First-principles data

Formula & Symmetry & System & Method & Remark & Result & measured \\
\hline
Co$_{5}$Ge & #164 & at p = 5 GPa & DFT-PBEsol & - & volume per atom 11 A^3/atom & - \\
C$_{48}$H$_{20}$Cl$_{4}$ & #2 & - & HSE06+D3(BJ) & - & calculated min. direct gap 2.769 eV; hole effective mass m$_{h}$* harmonically averaged over directions 5.094 mₑ & - \\
Ag$_{2}$BaAs$_{2}$ & #139 & at p = 1 GPa & DFT-PBEsol & - & volume per atom 22 A^3/atom & Ag2BaAs2 (I4/mmm) at ambient pressure: volume 23.02 Å³/atom (295 K, diffraction) \\
Ba3In2O6 & I4/mmm & - & DFT-r2SCAN & - & volume per atom 17 A^3/atom & volume 17.29 Å³/atom (diffraction) \\
NaLi2Y3S6 & C2/m & - & DFT-HSE06 & - & Θ$_{D}$ (elastic) 365.6 K & - \\
Sr2Cu2CdO2Se2 & I4/mmm & - & GAM & - & formation energy -1.0 eV/atom & - \\
1T-VS2 & P-3m1 & at 3 GPa & SCAN+rVV10 & - & D(E) averaged from about 0.2 eV below to about 0.2 eV above E$_{F}$ 0.679 states/eV per atom; ⟨v$_{F}$⟩ 3.381 10⁵ m/s & - \\
cadmium metaborate (CdB$_{2}$O$_{4}$) & #87 & - & DFT-PBEsol & - & calculated min. direct gap 3.607 eV & - \\
Ru3Cu2Al5 & P2/m & - & DFT-PBEsol & - & reflectance R at λ = 589 nm 53.50 %; refractive index n (λ = 589 nm) 2.964; k at 589 nm 3.128; refractive index n (λ = 193 nm) 2.219; k at 193 nm 2.255 & - \\
CoW$_{2}$Ta$_{3}$ & #65 & constrained to the Ta$_{3}$W$_{2}$Mo lattice & BEEF-vdW & - & D(E) averaged from about 0.4 eV below to about 0.4 eV above E$_{F}$ 0.755 states/eV per atom; spin polarisation near the Fermi level 14.92 %; maximum local spin moment 1.118 Bohr magnetons & - \\
C$_{6}$N$_{6}$S$_{3}$ & #11 & - & HSE06+D3(BJ) & doubtful & hole effective mass m$_{h}$* harmonically averaged over directions 3.009 mₑ & - \\
chromium monosulfide (CrS) & #194 & - & DFT-PBEsol & not the ground state & elastic stiffness coefficient c$_{13}$ 66.78 GPa; elastic stiffness coefficient c$_{33}$ 221.8 GPa; elastic stiffness coefficient c$_{44}$ 112.3 GPa; maximum local spin moment 2.213 Bohr magnetons; Poisson's ratio (Hill) 0.176; longitudinal wave velocity of the polycrystalline aggregate 6.110 km/s & CrS (C2/c): ordered moment 3.4 μB (for Cr, 77 K) \\
HfZrTiVS8 & P2/m & - & rev-vdW-DF2 & - & volume per atom 20 A^3/atom & - \\
NaO$_{2}$I & #15 & - & DFT-PBEsol & - & hole effective mass m$_{h}$* harmonically averaged over directions 2.830 mₑ; median energy of optical excitations 4.506 eV & - \\
post-perovskite iron sesquioxide & #63 & (010) in-plane biaxial strain of +2.4% & DFT-r2SCAN & - & D(E) averaged from about 0.2 eV below to about 0.2 eV above E$_{F}$ 0.176 states/eV per atom; spin polarisation near the Fermi level 71.43 %; maximum local spin moment 4.130 Bohr magnetons; ⟨σ$_{∥}$⟩ (tension positive) 8.022 GPa & unstrained Fe2O3 (R-3c): ordered moment 4.22 μB (for Fe) \\
γ-ZrH & P42/mmc & -0.8% biaxial strain in the (001) plane & DFT-r2SCAN & - & out-of-plane strain ε$_{⊥}$ for the (001) orientation 0.720 % & - \\
C$_{2}$H$_{8}$N$_{2}$ & #14 & at p = 4 GPa & r²SCAN+D3(BJ) & - & calculated E$_{g}$ 5.2 eV & - \\
InPt$_{2}$Ca$_{2}$ & #15 & (100) in-plane biaxial strain of +1.5%, no out-of-plane cell relaxation & r²SCAN+SOC & - & D(E) averaged from about 0.2 eV below to about 0.2 eV above E$_{F}$ 0.347 states/eV per atom & - \\
ZnRu$_{4}$Ta$_{3}$ & #166 & - & DFT-r2SCAN & - & elastic stiffness coefficient c$_{33}$ 417.6 GPa; elastic stiffness coefficient c$_{44}$ 101.0 GPa; Poisson's ratio (Hill) 0.315; longitudinal wave velocity of the polycrystalline aggregate 5.389 km/s; v$_{t}$ (polycrystal) 2.801 km/s; Θ$_{D}$ (elastic) 377.8 K & - \\
TiMnLaSi$_{2}$ & #119 & - & DFT-PBEsol & - & mass density 5.539 g cm⁻³; average distance from each atom to its closest neighbor 2.626 Å; unit-cell edge length a 4.026 Å; c 11.02 Å; average distance from the Si site to its 5 nearest neighbors 2.509 Å & - \\
Ag$_{5}$Ti & #65 & - & DFT-r2SCAN & - & formation energy 0.1 eV/atom & - \\
Zr$_{3}$HfSi$_{2}$C$_{6}$ & #156 & - & DFT-PBEsol & doubtful & electron effective mass 0.58 mₑ & - \\
Fe3Ge & Fm-3m & - & MACE-MPA-0 (machine-learned potential) & - & longitudinal wave velocity of the polycrystalline aggregate 5.813 km/s; v$_{t}$ (polycrystal) 2.917 km/s; Θ$_{D}$ (elastic) 425.7 K & - \\
TaNbV2S6 & R3 & - & v2-sregTM & - & D(E) averaged from about 0.2 eV below to about 0.2 eV above E$_{F}$ 0.531 states/eV per atom & - \\